Lu2ScIn9 in No. 164; PET-MAD-S 1.6 (machine-learned potential); atomic volume 23.2 A^3/atom
SnO2 in No. 154; HSE03; calculated band gap 3.08 eV; vs expt.: SnO2 (tetragonal, P42/mnm): band gap = 3.6 eV
YTaO4 in P-4m2; PBE; cell length a 3.592 Å; cell length c 5.433 Å; volumetric mass density 7.910 g/cc; average distance from each atom to its closest neighbor 2.105 Å; vs expt.: YTaO4 (phase not stated): density = 7.5 g/cm³ (Nb-activated phosphor)
W2MoC2Si in No. 38; PET-MAD-S 1.6 (machine-learned potential); lowest zone-centre optic mode frequency (negative when imaginary) 91.25 cm⁻¹
Sr2ZrSnO6 in No. 225; MACE-MPA-0 (machine-learned potential); polycrystalline P-wave velocity 6.841 km/s; transverse sound velocity v_t of the polycrystalline aggregate 3.910 km/s; Debye temperature from elastic wave velocities 533.4 K
Zr2VWTe8, nanosheet; LDA (remark: not the ground state); electronic DOS in a window of about ±0.2 eV centered on the Fermi energy 0.673 states/eV per atom; spin polarization near the Fermi level 25.36 %
CaMgAsBr in Pmm2; SCAN; calculated band gap 1.41 eV
NiCuAl in No. 107; PET-OMat-S (machine-learned potential); lowest zone-centre optic mode frequency (negative when imaginary) 194.4 cm⁻¹
ordered W0.75Mo0.25O3 in No. 38; PET-MAD-S 1.6 (machine-learned potential); lowest zone-centre optic mode frequency (negative when imaginary) -149.3 cm⁻¹
NiAl in No. 166; CHGNet 0.3.0 (machine-learned potential); atomic volume 13.0 A^3/atom; vs expt.: NiAl (Pm-3m): volume = 11.96 Å³/atom (diffraction)
MnFeNi6 in P4/mmm; LDA; electronic DOS in a window of about ±0.2 eV centered on the Fermi energy 0.887 states/eV per atom; spin polarization near the Fermi level -18.12 %; maximum site-projected spin moment 2.963 μ_B
V2Co3Cu3 in No. 12; PET-OMat-S (machine-learned potential); lowest zone-centre optic mode frequency (negative when imaginary) 110.8 cm⁻¹
ZrAl3-type MnPd3, ferromagnetic (110) planes stacked antiferromagnetically; PW91; maximum site-projected spin moment 3.966 μ_B; vs expt.: MnPd3 (tetragonal, I4/mmm): ordered moment = 4.1 μB (for Mn, 77 K)
Al3PAsSb in No. 156; PBEsol; formation energy -0.32 eV per atom
MnZnOS in No. 156, -0.75% uniaxial strain parallel to [0001]; SevenNet-l3i5 (machine-learned potential) (remark: without LO-TO splitting); highest optical phonon frequency at Γ 404 cm⁻¹
TaAl5 in P-3m1; PBEsol; electronic DOS in a window of about ±0.4 eV centered on the Fermi energy 0.464 states/eV per atom
Fe3PtNi8 in No. 47; PET-OMat-S (machine-learned potential) (remark: without LO-TO splitting); highest optical phonon frequency at Γ 270 cm⁻¹
CoCu in No. 166; MEAM (force field); B_0 197 GPa
ordered CuMnAs0.5Sb0.5 in No. 99; r2SCAN (remark: not the ground state); calculated band gap 0.00 eV
TmNi2Al3 in P6/mmm; PBE; atomic volume 15.6 A^3/atom
MoGeSi in No. 107; PBE; Voigt–Reuss–Hill shear modulus 149.6 GPa; isotropic Young's modulus in the Voigt–Reuss–Hill (VRH) scheme 351.7 GPa; second-order elastic constant C11 338.5 GPa; second-order elastic constant C12 111.1 GPa; second-order elastic constant C13 85.28 GPa; second-order elastic constant C33 385.4 GPa
GeSi2N4 in No. 6, -0.8% uniaxial strain parallel to [001]; GFN1-xTB (tight binding); average electron effective mass 0.86 m_0
ordered IrGe0.5Si0.5 in No. 31; r2SCAN; electronic DOS in a window of about ±0.2 eV centered on the Fermi energy 0.437 states/eV per atom
CaFCl in P4/nmm; LDA (remark: without LO-TO splitting); highest optical phonon frequency at Γ 357 cm⁻¹
rutile TiO2 in P42/mnm, -3% biaxial strain in the (001) plane, other dimensions held; HSEsol; calculated direct gap E_g,dir 3.396 eV; vs expt.: unstrained TiO2 (rutile, P42/mnm): smallest direct gap = 3.2 eV
TiMoN2 in No. 194, +2% biaxial strain in (0001), no Poisson relaxation; PBE; electronic DOS in a window of about ±0.2 eV centered on the Fermi energy 0.626 states/eV per atom
Sr2PtTeO6 in No. 87, pressurized to 4 GPa; PET-MAD-S 1.6 (machine-learned potential); atomic volume 13.2 A^3/atom
GaAlO3 in No. 8, (100) plane strained biaxially by -1%; PBE; calculated direct gap E_g,dir 3.163 eV; vs expt.: GaAlO3 (alloy, R-3c): band gap = 6.45 eV (film, XPS energy-loss onset)
PtNiAl2 in Pmn21; PBEsol; longest Pt–neighbour distance in the first coordination sphere 2.740 Å
chalcopyrite BeSiN2 in No. 122, +1.2% uniaxial strain parallel to [001]; PBE (remark: without LO-TO splitting); highest optical phonon frequency at Γ 865 cm⁻¹
ordered W0.25Mo0.75Te2 in No. 44, +0.75% uniaxial strain parallel to [001]; rVV10; atomic volume 26.7 A^3/atom
AlB2-type HoB2; PBEsol; net magnetic moment μ 1.25 μ_B/atom; vs expt.: net moment = 3 μB/atom (in a field of 5 T, at 2 K, by magnetisation, on a single crystal)